Computed values

Task: estimate the DFT-PBE result for the In_Sn defect in chalcopyrite BeSnAs2 (25% In).
Answer: calculated widest gap near the Fermi level 0.664 eV and calculated gap between filled and empty levels 0.000 eV

Q: What does PBE+D3(BJ) give for the LiSi2N3 (110) surface [Cmc21, #36] (13.7 Å film)?
A: The electron affinity is 1.88 eV.

Task: estimate the DFT-PBEsol result for TaMo3N4 [P-3m1, #164].
Answer: lowest optical phonon at the zone centre (negative if imaginary) 106.4 cm⁻¹

Task: estimate the DFT-PBE result for dhcp Pd [P63/mmc, #194].
Answer: volume 15.4 Å³ per atom
When Pd (Fm-3m) is measured, the volume is 14.75 Å³/atom (diffraction).

Task: estimate the DFT-PBEsol result for the AlN (10-10) surface (13.6 Å film) (remark: doubtful: it includes the strain energy of another functional's geometry).
Answer: surface energy 2.28 J/m²

Task: estimate the DFT-PBEsol result for the (010) surface of SiSn [Cm] (4.2 Å film, hydrogen-capped).
Answer: distance between the film's outermost nuclei other than H 2.377 Å and shortest distance between two atoms other than H 2.334 Å

Task: estimate the r2SCAN+rVV10 result for O substituting for N (site 3 of 4) in Ge3N4 [P31c] (1 in 16).
Answer: calculated widest gap near the Fermi level 2.017 eV and calculated gap between filled and empty levels 0.000 eV

Q: What does DFT (LDA) give for AlBSb2 [P-4m2, #115] (remark: doubtful: it includes the strain energy of another functional's geometry)?
A: The energy of mixing from BSb and AlSb in the F-43m structure is 180.2 meV/atom.

Q: What does MACE-MPA-0 (machine-learned potential) give for the (010) surface of NbWSi4 [P21/m] (9.1 Å film)?
A: The surface energy is 1.85 J/m².

Q: What does DFT-PBE give for FeCu3Co4Mn4Ni4 [I4mm, #107]?
A: The density is 8.404 g/cm³, the mean distance to the nearest neighbour is 2.446 Å, the lattice constant a is 5.766 Å, the lattice constant c is 11.14 Å, the mean distance from Fe to its 8 nearest neighbours is 2.442 Å and the mean distance from Cu to its 8 nearest neighbours is 2.491 Å.

Q: What does SevenNet-l3i5 (machine-learned potential) give for the Au5CuSn6 (10-10) surface [P-3m1, #164] (11.2 Å film)?
A: The surface energy is 0.36 J/m².

Q: What does rev-vdW-DF2 give for a sheet of As2Se3 [C2/m, #12] (2 layers)?
A: The electron affinity is 4.52 eV.

Task: estimate the DFT-PBE result for the (11-20) surface of InGaZnO4 [R3m] (8.4 Å film).
Answer: calculated band gap 1.32 eV
When bulk InGaZnO4 (R-3m) is measured, the band gap is 3.27 eV (powder, optical gap).

Q: What does DFT-PBEsol give for the PdNi2 (001) surface [C2/c, #15] (6.3 Å film)?
A: The density of states within about 0.2 eV of the Fermi level is 1.842 states/eV per atom, the spin polarisation near the Fermi level is -83.13 % and the largest spin moment on one atom is 0.797 μB.

Q: What does DFT-PBE give for the neutral Ta_W defect in a sheet of TaNbW2S8 (36-atom cell)?
A: The height between the outermost atoms is 3.164 Å, the mean outward shift of the defect site's first shell of neighbours is 0.039 Å and the largest shift of a host atom is 0.059 Å.

Q: What does DFT-PBEsol give for the HfTiC (11-20) surface [R3m, #160] (6.3 Å film)?
A: The density of states within about 0.2 eV of the Fermi level is 0.975 states/eV per atom.

Q: What does HSE06@PBE give for the (10-10) surface of Ga5AlN6 [P31m] (4.8 Å film)?
A: The ionization potential is 6.38 eV.

Task: estimate the DFT-PBE result for Ga6PAs2Sb3 [Pm, #6].
Answer: volume 26.2 Å³ per atom

Q: What does DFT-PBEsol give for the CoNiAsSb (11-20) surface [P3m1, #156] (5.6 Å film)?
A: The calculated band gap is 0.00 eV.

Q: What does DFT-PBE give for Lu2Pt2BiSb [R3m] (remark: doubtful)?
A: The density of states within about 0.2 eV of the Fermi level is 0.024 states/eV per atom.

Task: estimate the DFT-PBEsol result for the LiGa3 (111) surface [Pm-3m, #221] (9.3 Å film).
Answer: work function 4.08 eV

Q: What does DFT-PBE give for MgZnSSe [P3m1, #156]?
A: The lattice constant a is 4.034 Å and the lattice constant c is 19.91 Å.

Q: What does DFT-PBEsol give for the (100) surface of PdNiGe2 [Pmn21] (8.8 Å film)?
A: The mean distance to the nearest neighbour is 2.375 Å, the distance between the film's outermost nuclei is 6.960 Å and the shortest distance between two atoms is 2.281 Å.

Task: estimate the DFT-PBE result for the neutral V_Sn defect in BaPbSn2O6 [Amm2, #38] (30-atom cell).
Answer: mean outward shift of the defect site's first shell of neighbours 0.170 Å and largest shift of a host atom 0.860 Å